DFT results

We ran PBEsol on BiFeO₃ (space group R3c, No. 161) (remark: not the ground state) and found that its V/N is 11.5 Å3/atom. In the lab, it shows a volume of 12.36 Å³/atom (296 K, diffraction).

We ran HSE06@PBE on ordered In₀.₇₅Ga₀.₂₅P (space group Amm2, No. 38) and found that its calculated largest spacing between adjacent energy levels near the Fermi level is 1.234 eV and its calculated occupied-unoccupied gap is 1.234 eV. Experiment gives In0.75Ga0.25P (P63mc) a band gap of 1.6 eV (nanostructure, 10 K, photoluminescence assigned to band-to-band emission).